Simulation summary

Calculations on HfTa2ZrSi4 (No. 25) (-1% isotropic strain within the (001) plane) with r2SCAN (remark: doubtful) yield an E_strained − E_unstrained of 2.445 meV atom⁻¹. Calculations on Cs2S3 (No. 36) (-2% isotropic strain within the (010) plane) with r2SCAN+rVV10 yield a computed direct band gap of 1.749 eV. With PBE, we obtain for Ga3AlP4 (R3m) (at 3 GPa) a direction-averaged hole mass m_h (harmonic mean) of 0.271 m_0. In experiments on LaTe (Fm-3m), the volume is 33.22 Å³/atom (diffraction). With PET-OMAD-S (machine-learned potential), we obtain for rock-salt LaTe (Fm-3m) a volume of 32.6 Å³/atom. Calculations on InGa3N4 (No. 8) (-1.5% isotropic strain within the (100) plane) with LDA yield an E_strained − E_unstrained of 7.076 meV atom⁻¹ and an average in-plane normal stress (+ tensile, − compressive) of -6.024 GPa. Calculations on SnGeSSe (No. 26) (under uniaxial strain of +0.5% in the [001] direction) with rev-vdW-DF2 yield a distance from Sn to its farthest first-shell neighbor of 2.855 Å and an average lateral strain of -0.088 %. In experiments on Mg2Sn (Fm-3m), the highest zone-centre phonon is 221 cm⁻¹ (antifluorite, ceramic, 300 K, Raman spectroscopy). Calculations on antifluorite Mg2Sn (No. 225) with AM05 (remark: without LO-TO splitting) yield a highest-frequency Γ mode without LO–TO splitting of 216 cm^-1. Calculations on Sr3Mn2SbO8 (Pmm2) with PBE+U yield a cell length a of 3.864 Å, a lattice parameter b of 12.66 Å and a c lattice constant of 3.901 Å. Calculations on Pb3SnSe4 (No. 123) with SevenNet-0 (machine-learned potential) yield a compression modulus of 42 GPa. Calculations on Li3Ni4O4F3 (I4/mmm) with PBE+U yield a highest spin moment of any atom of 1.750 μB. With GFN1-xTB (tight binding), we obtain for WMo3S8 (No. 187) (remark: doubtful: it relaxed to a cell whose proportions differ from the given one's by over 8%) an electron band mass of 0.90 m_0. Calculations on PtNi2 (No. 11) (NM calculation) with LDA yield a DOS within ~0.2 eV of E_F of 2.385 states/eV per atom and a total energy relative to the FM-initialised calculation of 32.89 meV per Ni atom. Calculations on CoCO3 (R-3c) (spins ferromagnetic) with LDA yield a computed bandgap energy of 0.00 eV. With SevenNet-l3i5 (machine-learned potential), we obtain for HfNbCr2Al2C2 (No. 156) a volume of 13.7 Å³/atom. With LDA, we obtain for Pb3ZrTi2O9 (No. 65) a computed direct band gap of 1.992 eV. Calculations on Al2PAs (No. 160) (+3% isotropic strain within the (0001) plane) with MACE-MPA-0 (machine-learned potential) yield an E_strained − E_unstrained of 21.12 meV atom⁻¹ and an average in-plane normal stress (+ tensile, − compressive) of 4.966 GPa.